First-principles data

At the r²SCAN+rVV10 level, Li2SnSe3 (Cc) shows an E_f of -0.9 eV/atom.

At the PBE level, manganese cobalt carbide (Mn2Co2C) (P4/mmm, #123) shows a net magnetization of 0.5 Bohr magnetons per atom.

According to r²SCAN+U+rVV10, cesium titanium chloride (CsTiCl4) (P4/mbm, #127) has a theoretical minimum vertical gap between the valence and conduction bands of 1.67 eV.

At the r²SCAN+rVV10 level, cesium potassium bismuth arsenide (CsKBiAs) (P212121, #19) shows an E_f of -0.5 eV/atom.

According to LDA, HgTiO3 (R3c) has a theoretical minimum vertical gap between the valence and conduction bands of 1.57 eV.

At the r²SCAN level, defect chalcopyrite zinc thiogallate (I-4, #82) shows a shear modulus μ of 31.9 GPa and a Young's modulus of 79 GPa.

At the r²SCAN level, KVO2 (I-42d) shows a largest atomic magnetic moment of 1.46 μB, a μ0M of 0.38 T, a magnitude of the spin polarisation P at the Fermi energy of 100 % and a magnetic energy difference ΔE = E_other − EFM (lowest-energy other order) of 16 meV per magnetic atom.

As measured, ThBi2 (P4/nmm) has a volume of 31.27 Å³/atom (diffraction). At the r²SCAN level, ThBi2 intermetallic (P4/nmm, #129) shows an average volume per atom of 32 Å3/atom.